First-principles data

Task: estimate the DFT-PBEsol result for an O_N center in GaN (gallium nitride) (I-4m2) (doped at 1 in 16, biaxially strained by -2.4% in the (001) plane).
Answer: lattice parameter a 3.103 Å, c 4.652 Å, mean dopant–neighbour distance over the 4 closest atoms 2.004 Å and atomic volume change ΔΩ/Ω0 0.842 %

Q: What does DFT-PBEsol give for a 2D form of WSSe?
A: The lattice parameter a is 3.208 Å and the geometric thickness (center to center of the outermost atoms) is 3.244 Å.

Q: What does DFT-PBE give for ZnSe (zinc selenide) (I-4m2) (biaxially strained by -1% in the (001) plane)?
A: The lattice parameter a is 4.012 Å and the c is 5.794 Å.

Q: What does DFT-PBEsol give for a Se_Cl center in KCl (potassium chloride) (Immm) (doped at 1 in 16, biaxially strained by -1% in the (110) plane)?
A: The lattice parameter a is 4.371 Å, the length of lattice vector b is 4.505 Å, the c is 6.181 Å, the mean dopant–neighbour distance over the 6 closest atoms is 3.213 Å and the atomic volume change ΔΩ/Ω0 is 1.240 %.

Q: What does PBE+D3(BJ) give for SnGeSb4Te8 (Cm)?
A: The lattice parameter a is 27.40 Å, the length of lattice vector b is 4.284 Å, the c is 7.427 Å, the mass density is 6.501 g/cm3, the mean nearest-neighbour distance is 2.983 Å and the conventional-cell β is 95.23 degrees.

Task: estimate the DFT-PBE result for I substituting for Se (next to 1 Cu and 3 In) in CuInSe2 (R3m) (12.5% I).
Answer: lattice parameter a 4.209 Å, c 20.76 Å, mean dopant–neighbour distance over the 4 closest atoms 3.068 Å and atomic volume change ΔΩ/Ω0 4.327 %

Q: What does DFT-PBE give for a Ni_Fe center (3-fold site) in ScBiFe2O6 (R3) (substituted fraction x = 1/8)?
A: The lattice parameter a is 5.410 Å, the c is 13.98 Å, the mean dopant–neighbour distance over the 3 closest atoms is 1.987 Å and the atomic volume change ΔΩ/Ω0 is -0.923 %.

Task: estimate the DFT-PBE result for P substituting for O (site 1 of 4) in ScAlTa2O8 (Imm2) (1 in 24).
Answer: lattice parameter a 6.786 Å, length of lattice vector b 6.654 Å, c 6.234 Å, mean dopant–neighbour distance over the 3 closest atoms 2.409 Å and atomic volume change ΔΩ/Ω0 3.034 %

Task: estimate the DFT-PBEsol result for a C_Ge center (site 4 of 4) in SiGe (P1) (substituted fraction x = 1/16).
Answer: lattice parameter a 3.873 Å, length of lattice vector b 6.702 Å, c 6.712 Å, mean dopant–neighbour distance over the 4 closest atoms 2.012 Å and atomic volume change ΔΩ/Ω0 -4.215 %

Q: What does DFT (r2SCAN) give for Ni3Sn2Bi2 (C2/m)?
A: The lattice parameter a is 12.50 Å, the length of lattice vector b is 4.100 Å, the c is 5.476 Å, the mass density is 10.21 g/cm3, the mean nearest-neighbour distance is 2.644 Å and the conventional-cell β is 105.4 degrees.

Task: estimate the DFT-PBE result for TaNbW2 (P2/m).
Answer: lattice parameter a 2.811 Å, length of lattice vector b 4.570 Å, c 5.365 Å and conventional-cell β 99.72 degrees

Q: What does DFT-PBEsol give for cubic lithium antimonide?
A: The lattice parameter a is 6.492 Å.
As measured, it has a = 6.594 Å (powder X-ray diffraction).

Q: What does DFT (r2SCAN) give for InGe14Si3 (P31m) (small pair separation)?
A: The lattice parameter a is 6.931 Å, the c is 19.79 Å and the closest separation of the In atom pair is 2.758 Å.

Q: What does DFT-PBEsol give for ZrGa2-type TiAl2?
A: The lattice parameter a is 3.903 Å, the length of lattice vector b is 12.06 Å and the c is 3.972 Å.
As measured, TiAl2 (Cmmm) has a = 3.959, b = 12.094, c = 4.032 Å (diffraction, on the paper's own axes).

Q: What does DFT-PBE give for Bi substituting for Ge in Si4GeC3 (Cmm2) (under -3% of biaxial strain in the (110) plane (on the ordered crystal's own axes), 1 in 4)?
A: The lattice parameter a is 6.442 Å, the length of lattice vector b is 6.843 Å, the c is 4.555 Å, the mean dopant–neighbour distance over the 4 closest atoms is 2.398 Å and the atomic volume change ΔΩ/Ω0 is 1.350 %.

Task: estimate the DFT-PBEsol result for LaNi4Zn (P-6m2).
Answer: lattice parameter a 5.036 Å, c 3.891 Å, mass density 8.531 g/cm3, mean nearest-neighbour distance 2.502 Å and mean bond length at the Ni site for 6-fold coordination 2.437 Å

Q: What does DFT-PBE give for As substituting for Te in Cd2SeTe (P3m1) (1 in 9)?
A: The lattice parameter a is 4.500 Å, the c is 7.440 Å, the mean dopant–neighbour distance over the 4 closest atoms is 2.622 Å and the atomic volume change ΔΩ/Ω0 is -1.403 %.

Task: estimate the DFT-PBE result for WC-type VN (P-6m2).
Answer: lattice parameter a 2.742 Å, c 2.648 Å, mass density 6.254 g/cm3, mean nearest-neighbour distance 2.064 Å and minimum interatomic distance 2.064 Å
As measured, VN (face-centred cubic, Fm-3m) has a density of 6.13 g/cm³.

Q: What does DFT-PBEsol give for MgScSe2I (I-4m2)?
A: The lattice parameter a is 4.260 Å, the c is 15.94 Å, the mass density is 4.066 g/cm3, the mean nearest-neighbour distance is 2.650 Å and the minimum interatomic distance is 2.554 Å.

Task: estimate the DFT (r2SCAN) result for In7AlN8 (P-42m).
Answer: lattice parameter a 4.921 Å and c 9.832 Å

Q: What does DFT-PBE give for PdNi3Ge2Si2 (Pm)?
A: The lattice parameter a is 5.435 Å, the length of lattice vector b is 3.429 Å, the c is 5.889 Å, the mass density is 7.323 g/cm3, the mean nearest-neighbour distance is 2.355 Å and the mean bond length at the Pd site for 10-fold coordination is 2.643 Å.

Task: estimate the DFT-PBE result for As substituting for S in tetragonal SiS2 (I-42d) (25% As).
Answer: lattice parameter a 5.540 Å, c 9.283 Å, mean dopant–neighbour distance over the 2 closest atoms 2.385 Å and atomic volume change ΔΩ/Ω0 2.340 %

Q: What does DFT-PBEsol give for a Si_Sn center in kesterite-type CZTSe (substituted fraction x = 1/4)?
A: The lattice parameter a is 5.634 Å, the c is 11.21 Å, the mean dopant–neighbour distance over the 4 closest atoms is 2.342 Å and the atomic volume change ΔΩ/Ω0 is -2.177 %.

Task: estimate the DFT-PBE result for a B_C center (next to 3 Hf and 3 Zr) in HfZr4C2N3 (Cm) (substituted fraction x = 1/6).
Answer: lattice parameter a 5.694 Å, length of lattice vector b 3.288 Å, c 13.52 Å, mean dopant–neighbour distance over the 6 closest atoms 2.336 Å and atomic volume change ΔΩ/Ω0 0.760 %